Simulation summary

Calculations on monoclinic AgBO2 in C2/c with MACE-MPA-0+D3(BJ) (machine-learned potential) (remark: without LO-TO splitting) yield a highest-frequency Γ mode without LO–TO splitting of 1070 cm-1.

Experiment gives SiO2 (P42/mnm) a highest zone-centre phonon of 966.2 cm⁻¹ (Raman). Calculations on β-cristobalite SiO2 in I-42d with GGA-PBEsol (remark: without LO-TO splitting) yield a highest-frequency Γ mode without LO–TO splitting of 1102 cm-1.

Calculations on monoclinic InPS2Se2 in C2 with r2SCAN+D3(BJ) (remark: without LO-TO splitting) yield a highest-frequency Γ mode without LO–TO splitting of 544 cm-1.

With PET-OMat-S (machine-learned potential), we obtain for orthorhombic Ta2MoSi6 in C222 (remark: without LO-TO splitting) a highest-frequency Γ mode without LO–TO splitting of 415 cm-1.

Calculations on tetragonal CaMg2Cd2 in I4/mmm with HSE12s (remark: without LO-TO splitting) yield a highest-frequency Γ mode without LO–TO splitting of 235 cm-1.

With PET-OMAD-S (machine-learned potential), we obtain for MgSeO4 in Pmn21 (remark: without LO-TO splitting) a highest-frequency Γ mode without LO–TO splitting of 924 cm-1.

Calculations on hexagonal CeCuGe in P6_3/mmc (under biaxial strain of -1.6% in the (0001) plane) with GGA-PBEsol (remark: without LO-TO splitting) yield a highest-frequency Γ mode without LO–TO splitting of 252 cm-1.

With r²SCAN, we obtain for CrCu4In in F-43m (remark: without LO-TO splitting) a highest-frequency Γ mode without LO–TO splitting of 328 cm-1.

Calculations on Pb2CdI6 in P-31m with r2SCAN+D3(BJ) (remark: without LO-TO splitting) yield a highest-frequency Γ mode without LO–TO splitting of 120 cm-1.

With PET-OMat-S (machine-learned potential), we obtain for BaMgAu2 in R-3m (remark: without LO-TO splitting) a highest-frequency Γ mode without LO–TO splitting of 240 cm-1.

With r²SCAN, we obtain for rhombohedral BaTiP2 in R-3m (using the BaZrP2 cell parameters) (remark: without LO-TO splitting) a highest-frequency Γ mode without LO–TO splitting of 276 cm-1.

With rVV10+SOC, we obtain for tetragonal Ba2HfS2Se2 in I4/mmm ((001)-plane biaxial strain: +2.4%, cell clamped out of plane) (remark: without LO-TO splitting) a highest-frequency Γ mode without LO–TO splitting of 290 cm-1.

Calculations on Y2OS2 in Cmc21 with r2SCAN+D3(BJ) (remark: without LO-TO splitting) yield a highest-frequency Γ mode without LO–TO splitting of 453 cm-1.

With HSE06, we obtain for tetragonal Zr2TiCu in P4/mmm (under biaxial strain of +1% in the (100) plane) (remark: without LO-TO splitting) a highest-frequency Γ mode without LO–TO splitting of 238 cm-1.

With r²SCAN, we obtain for AlGa3N4 in Pmm2 (remark: without LO-TO splitting) a highest-frequency Γ mode without LO–TO splitting of 733 cm-1.

With GGA-PBEsol, we obtain for Ta6AlSi in Pm-3 (remark: without LO-TO splitting) a highest-frequency Γ mode without LO–TO splitting of 307 cm-1.

With r²SCAN, we obtain for LiSnBr3 in P21/m (+2.25% shear strain between [100] and [010]) (remark: without LO-TO splitting) a highest-frequency Γ mode without LO–TO splitting of 329 cm-1.

With GGA-PBEsol, we obtain for monoclinic Zr2NiPb in P2_1/m (remark: without LO-TO splitting) a highest-frequency Γ mode without LO–TO splitting of 200 cm-1.

Calculations on hexagonal CuCNTe in P6_3mc with PBEsol+D3 (remark: without LO-TO splitting) yield a highest-frequency Γ mode without LO–TO splitting of 2143 cm-1.

With LDA, we obtain for RbBrF2 in P63/mmc (-2% biaxial strain in the (0001) plane) (remark: without LO-TO splitting) a highest-frequency Γ mode without LO–TO splitting of 528 cm-1.

Calculations on monoclinic SrC2N2Se2 in C2/c (using the CaC2N2Se2 cell parameters) with GGA-PBEsol (remark: without LO-TO splitting) yield a highest-frequency Γ mode without LO–TO splitting of 2048 cm-1.

Calculations on Ca2CoNiIn4 in Amm2 (on the lattice of Ca2NiAuIn4) with r²SCAN (remark: without LO-TO splitting) yield a highest-frequency Γ mode without LO–TO splitting of 185 cm-1.

With MACE-MPA-0 (machine-learned potential), we obtain for hexagonal Ni3Pb in P6_3/mmc (remark: without LO-TO splitting) a highest-frequency Γ mode without LO–TO splitting of 206 cm-1.

With GGA-PBEsol, we obtain for orthorhombic Hg2ZnSeTe2 in Imm2 (under 3 GPa pressure) (remark: without LO-TO splitting) a highest-frequency Γ mode without LO–TO splitting of 201 cm-1.